SiO2 in Cc, -1.5% uniaxial strain along [100] | non-SCC DFTB (tight binding) | average volume per atom 14.3 Å³/atom [experiment: unstrained SiO2 (Cc): volume = 14.74 Å³/atom (diffraction)]
BaAg2Se2 in #139, (001) biaxial strain, ε_∥ = +2%, ε_⊥ = 0 | DFT (PBE) | energy difference ΔE with respect to the unstrained lattice 5.935 meV per atom | average in-plane stress (tensile positive) 1.937 GPa
ordered Cs0.5Rb0.5PbBr3 in #123 | PET-OMat-S+D3(BJ) (machine-learned potential) | average volume per atom 41.4 Å³/atom
AuAlPI in R3m, on the lattice of AuAlPBr | PBE+D3(BJ) | mean nearest-neighbour (NN) spacing 2.577 Å | average distance from the I site to its 3 nearest neighbors 2.933 Å
4H-SiC in P63mc, +1.5% biaxial strain in the (0001) plane, other dimensions held | revPBE | effective mass of electrons 0.35 m_0 [experiment: unstrained SiC (4H, P63mc): electron mass = 0.36 m_e (conductivity)]
GeAs2S2Te2 in Imm2 | DFT (PBE) | unit-cell parameter a 5.441 Å | length of lattice vector b 5.663 Å | c 12.47 Å | density ρ 4.684 g/cc | mean nearest-neighbour (NN) spacing 2.478 Å
gamma-Fe | DFT (PBEsol) (remark: not the ground state; doubtful) | polycrystalline longitudinal sound velocity 7.667 km s⁻¹ | transverse elastic wave velocity in the polycrystal 4.490 km s⁻¹ | Debye temperature from elastic wave velocities 690.6 K [experiment: Fe (Im-3m): longitudinal speed of sound = 5.85 km/s (293 K, isotropic solid), transverse speed of sound = 3.23 km/s (polycrystal, 293 K); Fe (α, bcc, Im-3m): Debye temperature = 467 K]
InAl2BSb4 in #160 | DFT (PBEsol) (remark: doubtful) | density of states N(E) averaged over approximately E_F ± 0.2 eV 0.069 states/eV per atom
ordered Ge0.5Si0.5O2 in #115, pressurized to 5 GPa | MS2 | calculated bandgap energy 3.37 eV
ordered Mg0.375Cd0.125Zn0.5O in #6, (001)-plane biaxial strain: +2.4% | SevenNet-0 (machine-learned potential) | average volume per atom 13.1 Å³/atom
InAlO3 in #194, (10-10)-plane biaxial strain: +1% | DFT (r2SCAN) | energy difference ΔE with respect to the unstrained lattice 2.171 meV per atom | average in-plane stress (tensile positive) 3.173 GPa
wurtzite GaAs in #186, (0001)-plane biaxial strain: -1.2% | DFT (PBE) | unit-cell parameter a 4.001 Å | c 6.700 Å | density ρ 5.171 g/cc | mean nearest-neighbour (NN) spacing 2.464 Å | shortest Ga–neighbor distance in the first coordination shell 2.464 Å | d_max from Ga to its first coordination shell 2.492 Å [experiment: unstrained GaAs (P63mc): a = 3.989, c = 6.564 Å (powder); unstrained GaAs (zincblende, F-43m): density = 5.32 g/cm³ (300 K)]
TaNbCo3Cu3 in P-6m2, -1.2% biaxial strain in the (11-20) plane | MACE-MPA-0 (machine-learned potential) | average volume per atom 12.4 Å³/atom
WMoS2Se2 in P3m1, -1% uniaxial strain along [11-20] | HSE06@PBE | calculated smallest direct gap 2.165 eV [experiment: WMoS2Se2 (alloy, P63/mmc): optical gap = 1.74 eV (nanostructure, UV-Vis absorbance)]
Ga2BSbAs2 in #156 | PBEsol+SOC | m_h* (harmonic average over directions) 0.109 m_0
GeSiN2O in #1, P1 ordered phase, 62% dissimilar pairs | DFT (PBE) | formation energy -1.05 eV per atom
PbZnBiCl in #187, lattice parameters set to PbZnBiBr values | rev-vdW-DF2 | density of states N(E) averaged over approximately E_F ± 0.2 eV 0.290 states/eV per atom
MoSe2, two-dimensional crystal | WC | calculated bandgap energy 1.44 eV
LaRu2Ge2 in I4/mmm, +2% biaxial strain in the (110) plane, other dimensions held | DFT (PBEsol) | mean nearest-neighbour (NN) spacing 2.623 Å | shortest La–neighbor distance in the first coordination shell 3.332 Å | d_max from La to its first coordination shell 3.717 Å
V3Mn3Sn2 in #6 | DFT (PBE) (remark: doubtful) | density of states N(E) averaged over approximately E_F ± 0.2 eV 0.688 states/eV per atom | degree of spin polarisation around E_F 10.38 % | largest local spin magnetic moment μ_spin 2.289 μB
NaCaCrF6 in #163 | PBE+U | largest local spin magnetic moment μ_spin 2.910 μB
GeSb2Te4 in #166, (0001)-plane biaxial strain: -1% | DFT (PBEsol) | energy difference ΔE with respect to the unstrained lattice 1.151 meV per atom | average in-plane stress (tensile positive) -0.589 GPa
ordered Al0.5In0.5GaO3 in #164, (0001)-plane biaxial strain: -1% | GLLB-SC (remark: doubtful) | m_h* (harmonic average over directions) 1.972 m_0
Fe3CoS2Se2 in #6, -1% strain applied along the [100] axis | DFT (PBEsol) | average volume per atom 13.0 Å³/atom